DFT results

Q: What does MACE-MPA-0 (machine-learned potential) give for zinc tungstate (space group P2/c, monoclinic) (+0.5% biaxial strain in the (001) plane)?
A: The V/N is 11.7 Å³/atom.
When unstrained ZnWO4 (P2/c) is measured, the volume is 11.07 Å³/atom (293 K, diffraction).

Q: What does DFT (LDA) give for BaCaSn2O6 (space group P4/mmm)?
A: The V/N is 13.0 Å³/atom.

Task: estimate the DFT (r2SCAN) result for Ta3VO10 (space group Pm, monoclinic) (+0.8% biaxial strain in the (001) plane).
Answer: V/N 13.5 Å³/atom

Q: What does PBE+D3(BJ) give for SrPbPI (space group Pmm2, orthorhombic)?
A: The V/N is 43.2 Å³/atom.

Task: estimate the MACE-MPA-0 (machine-learned potential) result for BaPbZrHfO6 (space group Pmmm, orthorhombic).
Answer: V/N 14.9 Å³/atom

Task: estimate the LAK result for Zr3AlN (space group Cmcm, orthorhombic) (-1.5% biaxial strain in the (001) plane).
Answer: V/N 17.7 Å³/atom

Q: What does DFT (LDA) give for SnSiGe2 (space group P3m1, trigonal) (+3% biaxial strain in the (0001) plane)?
A: The V/N is 25.4 Å³/atom.

Task: estimate the RPBE result for MgCd2S2Se (space group P3m1, trigonal).
Answer: V/N 27.3 Å³/atom

Q: What does GFN1-xTB (tight binding) give for Ga3InP3Sb (space group Pmm2, orthorhombic)?
A: The V/N is 24.6 Å³/atom.

Task: estimate the MACE-MPA-0 (machine-learned potential) result for yttrium tantalate (space group P-4m2, tetragonal).
Answer: V/N 11.7 Å³/atom
When YTaO4 (P2/c) is measured, the volume is 12.21 Å³/atom (diffraction).

Task: estimate the DFT (r2SCAN) result for CoPdNiSi6 (space group Imm2, orthorhombic) (-0.8% uniaxial strain along [010]).
Answer: V/N 13.6 Å³/atom

Task: estimate the DFT-PBEsol result for RuCoB2 (space group P21/m).
Answer: V/N 8.6 Å³/atom

Task: estimate the DFT-PBEsol result for YSeH (space group P-6m2, hexagonal) (-2.4% uniaxial strain along [11-20]).
Answer: V/N 15.7 Å³/atom

Task: estimate the rSCAN result for BaSnCO (space group P3m1, trigonal).
Answer: V/N 20.6 Å³/atom

Q: What does CHGNet 0.3.0+D3(BJ) (machine-learned potential) give for PZT 50/50 (space group P4mm, tetragonal)?
A: The V/N is 13.9 Å³/atom.

Q: What does DFT-PBE give for zinc silicon phosphide (space group Ama2, orthorhombic)?
A: The V/N is 19.5 Å³/atom.

Task: estimate the rev-vdW-DF2 result for BiMnO3 (space group Pm-3m).
Answer: V/N 11.6 Å³/atom

Q: What does PET-MAD-S 1.6+D3(BJ) (machine-learned potential) give for ZrSnS2Se2 (space group P3m1, trigonal)?
A: The V/N is 24.3 Å³/atom.

Task: estimate the MEAM (force field) result for silicon carbide (space group R-3m, rhombohedral).
Answer: V/N 9.8 Å³/atom
Experimentally, SiC (51-layer polytype, R3m) has a volume of 10.34 Å³/atom (diffraction).

Q: What does PET-MAD-S 1.6 (machine-learned potential) give for Cs2HgBiF6 (space group Fm-3m, cubic) (at 1 GPa)?
A: The V/N is 21.8 Å³/atom.

Q: What does MACE-MPA-0 (machine-learned potential) give for anatase TiO2 (space group I41/amd)?
A: The V/N is 11.8 Å³/atom.
Experiment gives TiO2 (I41/amd) a volume of 11.37 Å³/atom (298 K, diffraction).

Q: What does vdW-DF-cx give for In3GaSe3S (space group P3m1, trigonal) (-1.2% biaxial strain in the (0001) plane)?
A: The V/N is 27.1 Å³/atom.

Task: estimate the PET-OMat-S (machine-learned potential) result for AgGeN (space group P6_3mc, hexagonal).
Answer: V/N 14.8 Å³/atom

Task: estimate the CHGNet 0.3.0 (machine-learned potential) result for technetium mononitride (space group P6_3/mmc, hexagonal) (-1.2% biaxial strain in the (0001) plane).
Answer: V/N 9.7 Å³/atom

Task: estimate the DFT-PBE result for kesterite-type Cu2HgSnSe4 (-1% biaxial strain in the (001) plane).
Answer: V/N 25.4 Å³/atom
Experimentally, unstrained Cu2HgSnSe4 (I-42m) has a volume of 24.25 Å³/atom (diffraction).

Task: estimate the PET-OMat-S (machine-learned potential) result for CoPdSi2 (space group P2_1, monoclinic).
Answer: V/N 12.6 Å³/atom

Task: estimate the PET-OMAD-S (machine-learned potential) result for B7N6P (space group I-4m2, tetragonal) (+0.75% biaxial strain in the (001) plane).
Answer: V/N 6.6 Å³/atom

Q: What does DFT-PBE give for Na2CuSbO4 (space group P-6m2, hexagonal)?
A: The V/N is 14.3 Å³/atom.

Q: What does PET-MAD-S 1.6 (machine-learned potential) give for In2GaAl2Sb5 (space group Cm, monoclinic)?
A: The V/N is 31.5 Å³/atom.

Q: What does DFT-PBEsol give for CoCuSi4 (space group R-3m, rhombohedral)?
A: The V/N is 13.4 Å³/atom.

Q: What does PET-OMat-S (machine-learned potential) give for Mg3Ag2Se4 (space group P-43m)?
A: The V/N is 25.9 Å³/atom.

Task: estimate the LDA+U result for CoNiF4 (space group Cmmm).
Answer: V/N 10.7 Å³/atom